DFT results

compound  space group  system  observed  theory  remark  computed E<sub>g</sub> [eV]
Al3GaO6  Pc  -  Al3GaO6 (alloy, R-3c): band gap 7.88 eV (film, XPS energy-loss onset)  HISS  -  7.55
L11 PtCu  R-3m  +4.5% biaxial strain in the (11-20) plane, other dimensions held  -  HSE  -  0.00
fluorite-type F<sub>2</sub>Mg  -  -  F2Mg (P42/mnm): band gap 12.0 eV  rMGGAC  -  7.73
AgLaY<sub>4</sub>  P4/mmm  -  -  SG4  -  0.00
GaMg<sub>4</sub>Sn  P4/mmm  -  -  HSE  -  0.00
AgNO3  R-3c  -  -  DD-RSH-CAM  -  6.34
Ge<sub>3</sub>S<sub>4</sub>Sn  Pm  ε<sub>biax</sub> = -2.4% in the (001) plane  Ge0.75Sn0.25S (Pnma): band gap 1.4 eV (nanostructure, diffuse reflectance)  HSE  -  0.99
Ag<sub>2</sub>AlGaS<sub>6</sub>Zn<sub>2</sub>  P1  -  -  r2SCAN50  -  4.91
CuNb<sub>4</sub>Sn  I422  at the lattice parameters of Nb<sub>4</sub>CuGa  -  PBEsol+DMFT  -  0.00
Li<sub>2</sub>NaO<sub>4</sub>V  I-42m  -  -  r²SCAN  -  4.19
CoGa<sub>2</sub>Nb  P4/mmm  -  -  HISS  -  0.00
AlIn<sub>5</sub>Sb<sub>6</sub>  Pmm2  -  -  optB88-vdW  -  0.00
Al<sub>3</sub>Cu<sub>2</sub>  I4/mmm  -  -  rMGGAC  -  0.00
Ge<sub>2</sub>Mn<sub>2</sub>STe<sub>3</sub>  R3m  -  -  N12  not the ground state  0.00
Br<sub>2</sub>ILa  Cmc2<sub>1</sub>  uniaxial strain ε = -1% along [100]  -  PBEsol+D3(BJ)  -  2.51
Ti5Pd  Cmmm  +1% uniaxial strain along [100]  -  LDA (VWN)  -  0.00
Al3P2Sb  I-4m2  -  -  HSE  -  1.66
GaIn<sub>2</sub>P<sub>3</sub>  P3m1  (0001) in-plane biaxial strain of -2.25%, no out-of-plane cell relaxation  -  r²SCAN  -  1.14
SrEuPt2Ge6  Amm2  -  -  HISS  -  0.00
AlAsGa<sub>4</sub>P<sub>4</sub>  Imm2  -  -  GGA-PBEsol  -  1.34
AgZrZnSn  Pmmm  on the lattice of MgZrZnSn  -  HSEsol  -  0.00
Al<sub>2</sub>NiSi  P6<sub>3</sub>/mmc  -  -  HISS  -  0.00
AgBiF<sub>4</sub>  I4<sub>1</sub>/amd  ε<sub>biax</sub> = +2.4% in the (001) plane  -  HSE  -  5.07
Au<sub>2</sub>Ge<sub>2</sub>Sr  I4/mmm  -  -  HSE  -  0.00
CNbRuZr  P-6m2  -  -  HSE  -  0.00
Mg2ScPd2  C2/m  -  -  HSE12  -  0.00
K2PbHfTe4  P2/m  at 1.5 GPa  -  DD-PBE0  -  0.77
TiNbWRu  Pmmm  -  -  PBEsol+DMFT  -  0.00
1T-S<sub>2</sub>Ti  -  -  optical gap 0.7 eV (C6 (CdI2 type), 298 K, near-stoichiometric, slightly Ti-rich)  HSE06+D3(BJ)  -  0.39
Cs2SICl3Br2  Fmm2  -  -  r²SCAN  -  1.56
F<sub>2</sub>TeTh  Pmmn  uniaxial strain ε = -0.8% along [001]  -  HSE  -  2.13
Mg<sub>2</sub>Pb<sub>3</sub>S<sub>5</sub>  R-3m  uniaxial strain ε = +1% along [1-100]  -  PBEsol0  -  1.19